Computed values

formula, symmetry, case, functional, remark, result, experiment
Ir5Ni intermetallic, P4/mmm, (110)-plane biaxial strain: -1%, HSE06 hybrid DFT, without LO-TO splitting, highest phonon wavenumber at q = 0 (without LO–TO splitting) 284 cm⁻¹, -
Ag2GaBO4, I-4, -, SevenNet-0 (machine-learned potential), -, ΔH_f -1.3 eV/atom, -
TiTeHI, R3m, -, TASK, -, reciprocal of the direction-averaged inverse hole effective mass 0.819 m0, -
Ta2WCN2, Cm, -, r2SCAN meta-GGA, -, mean distance d_avg of the 6 nearest atoms from the W site 2.204 Å, -
LaPt4Zn, P-6m2, -, PET-MAD-S 1.6 (machine-learned potential), -, mean atomic volume 18 A^3/atom, -
AuCd5 intermetallic, P-62m, -, DFT (PBEsol), -, min. optical phonon freq. at Γ (imag. as negative) 59.37 cm⁻¹; basal-plane ρ_e-ph at room temperature 7.315 micro-ohm cm; phonon-limited resistivity along the c axis at room temperature 5.068 micro-ohm cm; λ 0.266; electron mean free path λ (300 K) 22.21 nm, -
Sn6SiC, P3m1, -0.75% biaxial strain in the (0001) plane, DFT (PBEsol), -, density of states within about 0.2 eV of the Fermi energy 0.322 states/eV per atom; strain energy per atom 0.941 meV atom⁻¹; half-trace of the in-plane stress tensor (compression negative) -0.712 GPa, -
SrAu3Ga2 intermetallic, P6/mmm, -, PET-OMAD-S (machine-learned potential), -, bulk modulus B_0 84 GPa, -
Al4N3P, Pm, +1.5% biaxial strain in the (001) plane, HISS, -, mean atomic volume 13 A^3/atom, -
mercury cadmium tin selenide (HgCdSn2Se4), C2/m, -, PET-OMat-S (machine-learned potential), -, ΔH_f -0.4 eV/atom, -
TaMoW2, Fm-3m, -, r2SCAN meta-GGA, doubtful, average v_F 8.277 10⁵ m/s, -
zinc gallium oxide (Zn2Ga2O5), R3m, "(10-10) biaxial strain, ε_∥ = +3%, ε_⊥ = 0", DFT (PBEsol), -, theoretical band gap E_g 0.9 eV, -
Ba2Ag, P-3m1, -, WC, without LO-TO splitting, highest phonon wavenumber at q = 0 (without LO–TO splitting) 110 cm⁻¹, -
Nb5Mn intermetallic, P4/mmm, -, HSE06 hybrid DFT, -, theoretical band gap E_g 0.0 eV, -
Zr5Ag intermetallic, P4/mmm, -, DFT (PBEsol), -, bulk modulus B_0 102 GPa, -
MgLa2SnO6, R-3, -, r2SCAN meta-GGA, -, mean atomic volume 13 A^3/atom, -
CaGe4O9, C2, (010)-plane biaxial strain: -0.5%, MACE-MPA-0 (machine-learned potential), -, strain energy per atom 0.416 meV atom⁻¹; half-trace of the in-plane stress tensor (compression negative) -1.060 GPa, -
Hg2Zn4S3Se3, P3m1, +2% strain applied along the [0001] axis, DFT-LDA, -, mean atomic volume 22 A^3/atom, -
Mg4Hg3O7, I4/mmm, -, PET-OMAD-S (machine-learned potential), -, Hill-averaged shear modulus G_H 25.58 GPa; Young's modulus (Voigt–Reuss–Hill average) 71.34 GPa; elastic modulus C11 241.5 GPa; elastic modulus C12 102.7 GPa; elastic modulus C13 71.09 GPa; elastic modulus C33 119.9 GPa, -
diamond (C), -, -2.4% strain applied along the [111] axis, DFT (PBEsol), -, mean atomic volume 6 A^3/atom, "unstrained C (Fd-3m): volume = 5.67 Å³/atom (293 K, diffraction)"
magnesium silicide (MgSi), Pnma, -, MS-PBEl, -, theoretical band gap E_g 0.0 eV, -
In5P3As2, I-4m2, -, PBEsol+D3(BJ), doubtful: the gap is so narrow that the bands may be inverted, conduction-band effective mass 0.02 m0, -
indium gallium aluminum nitride (InGa2Al2N5), R3m, -, DFT (PBEsol), -, ΔH_f -0.7 eV/atom, -
ZnPd2Cu intermetallic, Fm-3m, -, DFT (PBEsol), -, min. optical phonon freq. at Γ (imag. as negative) 162.1 cm⁻¹, -